Computed values

DFT-PBEsol gives TiNbCN (P4/mmm) a density of states within about 0.2 eV of the Fermi level of 0.374 states/eV per atom, a mean Fermi velocity of 7.269 10⁵ m/s, a shear modulus (Hill average) of 200.1 GPa, a Young's modulus (Hill average) of 493.4 GPa, an elastic constant C11 of 556.0 GPa and an elastic constant C12 of 220.2 GPa. Experiment gives TiNbCN (alloy, Fm-3m) a Young's modulus of 460 GPa (sound velocity).
rev-vdW-DF2 gives tetragonal Al₄BaRhSi₂ (P4/mmm) a density of states within about 0.2 eV of the Fermi level of 0.248 states/eV per atom.
hybrid DFT (HSE06) predicts that orthorhombic CuMo₄Pt₃ (Cmm2) (at the lattice parameters of Mo₄Pt₃Ag) has a density of states within about 0.2 eV of the Fermi level of 0.466 states/eV per atom.
rMS-RPBEl gives ZrP2 (P6/mmm) a density of states within about 0.2 eV of the Fermi level of 0.581 states/eV per atom and a mean Fermi velocity of 7.306 10⁵ m/s.
DFT (LDA) predicts that tetragonal Ru₂TaV (P4/mmm) has a density of states within about 0.2 eV of the Fermi level of 1.483 states/eV per atom and a mean Fermi velocity of 3.319 10⁵ m/s.
r2SCAN+D3(BJ) gives 3R-niobium disulfide (under biaxial strain of -1% in the (0001) plane) a density of states within about 0.2 eV of the Fermi level of 0.882 states/eV per atom, a mean Fermi velocity of 2.294 10⁵ m/s, an energy relative to the unstrained cell of 3.118 meV/atom and a mean in-plane stress, positive in tension of -2.668 GPa.
WC predicts that tetragonal La₂PtSe (P4/mmm) has a density of states within about 0.2 eV of the Fermi level of 1.079 states/eV per atom and a mean Fermi velocity of 3.704 10⁵ m/s.
PBEsol+SOC gives tetragonal Al₂Cr₃Ti (P4/mmm) a density of states within about 0.2 eV of the Fermi level of 0.989 states/eV per atom, a largest spin moment on one atom of 2.439 μB and a largest orbital moment on one atom, in size of 0.009 μB.
BLYP gives HgGa4P4Te (R3m) a density of states within about 0.2 eV of the Fermi level of 0.065 states/eV per atom.
hybrid DFT (HSE06) gives orthorhombic CHfN₂Zr₃ (Imm2) a density of states within about 0.2 eV of the Fermi level of 0.495 states/eV per atom.
DFT-PBEsol gives tetragonal AlIrMo₆ (P4/mmm) a density of states within about 0.2 eV of the Fermi level of 0.803 states/eV per atom, a shear modulus (Hill average) of 86.00 GPa, a Young's modulus (Hill average) of 232.9 GPa, an elastic constant C11 of 391.0 GPa, an elastic constant C12 of 163.7 GPa and an elastic constant C13 of 245.3 GPa.
DFT (r2SCAN) predicts that cubic Fe₄HfRu (F4̄3m) has a density of states within about 0.2 eV of the Fermi level of 0.506 states/eV per atom, a spin polarisation near the Fermi level of -31.38 % and a largest spin moment on one atom of 2.744 μB.
optPBE-vdW predicts that PtPdCd (C2/m) (on the lattice of PtPdIn) has a density of states within about 0.2 eV of the Fermi level of 0.603 states/eV per atom.
HSEsol+SOC gives rhombohedral zirconium ditelluride (R3̄m) (-2.4% strain applied along the [112̄0] axis) a density of states within about 0.2 eV of the Fermi level of 0.206 states/eV per atom and a mean Fermi velocity of 5.041 10⁵ m/s.
r2SCAN+SOC predicts that rhombohedral GeIn₂S (R3̄m) (at the lattice parameters of In₂SiS) has a density of states within about 0.2 eV of the Fermi level of 0.376 states/eV per atom and a mean Fermi velocity of 8.299 10⁵ m/s.
DFT (LDA) predicts that tetragonal Mo₂TaW (P4/mmm) has a density of states within about 0.2 eV of the Fermi level of 0.454 states/eV per atom and a mean Fermi velocity of 7.489 10⁵ m/s.
hybrid DFT (HSE06) predicts that tetragonal MgSn₂Y (P4/mmm) ([001]–[110] shear strain: +0.75%) has a density of states within about 0.2 eV of the Fermi level of 0.458 states/eV per atom, a mean Fermi velocity of 6.911 10⁵ m/s, an energy relative to the unstrained cell of 0.131 meV/atom and a shear stress of 0.170 GPa.
HSEsol gives cubic Au₂GeZn (Fm3̄m) a density of states within about 0.2 eV of the Fermi level of 0.393 states/eV per atom and a mean Fermi velocity of 9.943 10⁵ m/s.
DFT (r2SCAN) gives tetragonal CoPd₃ (I4/mmm) a density of states within about 0.2 eV of the Fermi level of 0.855 states/eV per atom, a mean Fermi velocity of 3.399 10⁵ m/s, a spin polarisation near the Fermi level of -55.32 % and a largest spin moment on one atom of 2.343 μB. Measurements on CoPd3 (alloy, Fm-3m) find an ordered moment of 2 μB (for Co, neutron diffuse scattering).
DFT (r2SCAN) gives rhombohedral GeNb₃Ta₂ (R3̄m) a density of states within about 0.2 eV of the Fermi level of 0.833 states/eV per atom, a Drude plasma energy (mean over directions) of 3.983 eV, a Drude plasma energy (in the basal plane) of 4.015 eV, a Drude plasma energy (along c) of 3.918 eV, a resistivity times mean free path, ρλ (mean over directions) of 12.45 10⁻¹⁶ Ω m² and a resistivity times mean free path, ρλ (in the basal plane) of 12.35 10⁻¹⁶ Ω m².
DFT-PBEsol predicts that orthorhombic AsRb (Cmcm) (at the lattice parameters of CsAs) has a density of states within about 0.2 eV of the Fermi level of 0.392 states/eV per atom.
DFT-PBEsol gives trigonal C₅Si₃Ta₂ (P3m1) (under uniaxial strain of -2.25% in the [0001] direction, other dimensions fixed) a density of states within about 0.2 eV of the Fermi level of 0.283 states/eV per atom, an energy relative to the unstrained cell of 7.487 meV/atom and a uniaxial stress, positive in tension of -9.245 GPa.
vdW-DF3-opt1 gives tetragonal CHf₂N₂Ta (I4mm) (at the lattice parameters of Hf₂ZrCN₂) a density of states within about 0.2 eV of the Fermi level of 0.282 states/eV per atom.
AM05 predicts that La3YO (Pm-3m) (at 0.5 GPa) has a density of states within about 0.2 eV of the Fermi level of 0.831 states/eV per atom.